Calculated properties

Within LDA, MgZrIrGa [#216] is found to have a calculated lowest direct bandgap of 1.251 eV.

Within HSE06, CuAlCl4 [I-4] is found to have a calculated lowest direct bandgap of 4.690 eV. In experiments on CuAlCl4 (P-42c), the optical gap is 4.39 eV (powder, diffuse reflectance).

Within optB86b-vdW, B2PSb [R3m] is found to have a calculated lowest direct bandgap of 1.440 eV.

RbSrCaO6I [#146] (at 10 GPa) was studied in HSE06, where its calculated lowest direct bandgap equals 5.819 eV.

cadmium sulfide [#136] (-1.2% uniaxial strain along [110]) was studied in evGW@r2SCAN, where its calculated lowest direct bandgap equals 2.612 eV. In experiments on unstrained CdS (P63mc), the band gap is 2.5 eV.

magnesium tin nitride [#8] was studied in r2SCAN0, where its calculated lowest direct bandgap equals 2.608 eV. In experiments on MgSnN2 (alloy, Fm-3m), the band gap is 2.3 eV.

Within TPSSh, LuScNb2O8 [#8] is found to have a calculated lowest direct bandgap of 4.815 eV.

LaCu2BiO2Se2 [#99] (+0.5% biaxial strain in the (100) plane) was studied in rMS-RPBEl, where its calculated lowest direct bandgap equals 0.214 eV.